First-principles data

| compound | space group | theory | result | measured |
|---|---|---|---|---|
| KF | Fm-3m | PET-OMAD-S (machine-learned potential) | shear modulus (VRH average) 17.92 GPa; VRH-averaged elastic modulus E 45.14 GPa; elastic tensor component C11 66.09 GPa; elastic tensor component C12 13.95 GPa; elastic tensor component C44 13.88 GPa; maximum zone-centre phonon frequency ω_max of the modelled cell 195.6 1/cm | shear modulus = 16.7 GPa (isotropic average of measured elastic constants), Young's modulus = 42.58 GPa (NaCl structure, polycrystal, 298 K, Voigt-Reuss-Hill average of single-crystal constants, from single-crystal elastic constants), C11 = 64.9 GPa (single crystal, 300 K), C12 = 15.2 GPa (single crystal, 300 K), C44 = 12.32 GPa (single crystal, 300 K) |
| NaNCO | R3m | r2SCAN meta-GGA | average volume per atom 13.8 A^3/atom | volume = 13.93 Å³/atom (diffraction) |
| Zr3InN4 | Pm-3m | DFT (PBE) | formation energy -1.11 eV per atom | - |
| ceria (CeO2) | - | SevenNet-0 (machine-learned potential) | average volume per atom 13.6 A^3/atom | volume = 13.20 Å³/atom (diffraction) |